First-principles data

Measurements on AlF3 (R-3c) find a density of 3.1 g/cm³ (trigonal). alpha-aluminium fluoride in R-3c was studied in r²SCAN, where its density equals 3.22 g/cm³ and its energy above competing phases equals -3820 meV/atom. As measured, SnWO4 (P213) has an optical gap of 2.91 eV (β, powder, microcubes) and a band gap of 2.7 eV (β, approximate). Within r2SCANh, cubic tin tungstate is found to have a calculated least direct gap of 4.69 eV, a calculated band gap with spin-orbit coupling of 4.50 eV, a density of 6.10 g/cm³ and an energy above competing phases of 30 meV/atom. BAsO3 in R3 was studied in r²SCAN, where its volume equals 31.8 Å³/atom. LuTh5Bi3 in I4/mmm was studied in r2SCAN+rVV10, where its formation energy equals -0.53 eV/atom. Within r²SCAN, Al3ZnCa2 in P63/mmc is found to have a net magnetic moment of 0.00 μB/atom. Within a Pourbaix diagram (r2SCAN+U, with tabulated energies of ions and oxides), Sr4Fe4O11 in I4/mmm (pH: 7) is found to have a driving force to decompose in water at pH 7 and 1.23 V of 0.29 eV per atom, a share of its atoms other than O and H that dissolve or leave as gas at pH 7 and 1.23 V of 50 % and a volume of the solids with oxygen that it turns into at pH 7 and 1.23 V, over its own of 0.4. Within r²SCAN, NiLaGe in Pnma is found to have a net magnetic moment of 0.00 μB/atom. Within GGA-PBE, Au2LaNaGe2 in P-3m1 is found to have a volume of 21.6 Å³/atom. Within r2SCAN+rVV10, NaRbO in R-3m is found to have a calculated band gap of 1.25 eV. HgBa2P2 in Cmc21 was studied in a fit to the RPA's screening (on r2SCAN's bands), where its inverse range of the screening equals 1.19 Å⁻¹. Within rev-vdW-DF2, Li2HfS3 in Immm (remark: the crystal is unstable) is found to have an energy to give off solid S of 2.01 eV per atom. Within HSE, ferric phosphate-II is found to have a net magnetic moment of 0.00 μB/atom. Within GGA-PBE, SrKSb in Pnma is found to have a density of 3.38 g/cm³, an energy above competing phases of -43 meV/atom and a cohesive energy of 2.53 eV/atom. Within r²SCAN, potassium oxalate in Pbam is found to have a density of 2.43 g/cm³ and a cohesive energy of 5.22 eV/atom. Within LAK, ZnKP in P-6m2 is found to have a net magnetic moment of 0.00 μB/atom. BaLi4NaSb3 in P4/mmm was studied in r2SCAN+rVV10, where its calculated band gap equals 0.00 eV.